Formula, Symmetry, System, Theory, Calculated band gap [eV], lab value
AlSb (aluminum antimonide), -, -, HSE06 hybrid DFT, 1.78, band gap 1.6 eV (300 K)
tetragonal Pb7SnTe8 (lead tin telluride), P4/mmm, -, rVV10, 0.38, -
NbMoCN, R3m, at 5 GPa, DFT-LDA, 0.00, -
Ga2Al5P4Bi3, R3m, -, HSE06 hybrid DFT, 0.00, -
LaNbO4, I41/a, -1.5% uniaxial strain along [001], evGW0@PBEsol, 6.48, "unstrained LaNbO4 (monoclinic fergusonite, C2/c): band gap 4.35 eV (powder, UV-vis diffuse reflectance)"
Mo2STe3, P-3m1, -, LDA (VWN), 0.00, -
cubic Li6PO5I, F-43m, -, DD-r²SCANH, 8.73, -
trigonal ZnSiN2 (zinc silicon nitride), P3m1, at 3 GPa, HSE06 hybrid DFT, 2.16, -
TaNi5, F-43m, +1.2% uniaxial strain along [111], HSEsol, 0.00, -
hexagonal Zr2MoB6 (zirconium molybdenum boride), P6/mmm, -, LDA (VWN)+SOC, 0.00, -
scheelite-type SrMoO4, I41/a, -, GLLB-SC, 6.01, -
InAl3P3Bi, P3m1, at 4.5 GPa, DFT-LDA, 0.00, -